Simulation summary

C (space group Fd-3m), at 8 GPa by PET-OMAD-S (machine-learned potential) → polycrystalline shear modulus in the Voigt-Reuss-Hill approximation 484.8 GPa, E_Hill 1074 GPa, elastic stiffness coefficient c11 1003 GPa, elastic stiffness coefficient c12 183.0 GPa, elastic stiffness coefficient c44 542.4 GPa, Voigt-Reuss-Hill Poisson ratio ν_VRH 0.108 [experiment: C (diamond, Fd-3m) at ambient pressure: shear modulus = 533.4 GPa (isotropic average), Young's modulus = 1000 GPa (298 K), C11 = 1079 GPa (single crystal, 298 K), C12 = 125 GPa (single crystal, 298 K, adiabatic), C44 = 575.2 GPa (single crystal, GHz-ultrasonic interferometry), Poisson's ratio = 0.07 (CVD)]
InAlN2 (space group P3m1) by GGA-PBEsol → harmonic average of the effective mass of holes over crystal directions 0.402 m0
TaMo3N4 (space group P-6m2) by r²SCAN → elastic stiffness coefficient c33 765.4 GPa, elastic stiffness coefficient c44 249.7 GPa, Voigt-Reuss-Hill Poisson ratio ν_VRH 0.233, vL (polycrystal) 7.973 km/s, transverse acoustic velocity vT in polycrystalline form 4.704 km/s, Debye characteristic temperature from elastic data 715.7 K
trigonal Al₂GaP₃ (space group P3m1, trigonal) by GGA-PBEsol → softest optical mode frequency at q = 0 (negative if unstable) 78.54 1/cm, lattice thermal conductivity (κxx + κyy + κzz)/3 at 300 K 45.83 W m⁻¹ K⁻¹, κ_lat ⊥ c at 300 K 51.62 W m⁻¹ K⁻¹, lattice thermal conductivity in the c direction at 300 K 34.26 W m⁻¹ K⁻¹, mean phonon thermal conductivity κph at 300 K, excluding phonon-isotope scattering 46.88 W m⁻¹ K⁻¹
WTiN (space group R3m) by GGA-PBEsol → elastic stiffness coefficient c13 205.5 GPa, elastic stiffness coefficient c33 461.6 GPa, elastic stiffness coefficient c44 47.17 GPa, directionally averaged bare plasma frequency 4.745 eV, intraband plasma energy for polarisation parallel to the basal plane 4.769 eV, Drude plasma energy ħω_p along the c axis 4.697 eV
CsCl-type MgRh (space group Pm-3m) by r²SCAN → V/N 15 Å^3/atom [experiment: volume = 14.88 Å³/atom (diffraction)]
antifluorite sodium telluride, at 4 gigapascals by GGA-PBEsol → theoretical Eg 2.4 eV
tetragonal AlBN₂ (space group P4̄m2, tetragonal), biaxially strained by +3% in the (001) plane by HSE06@PBE → theoretical Eg (direct) 4.208 eV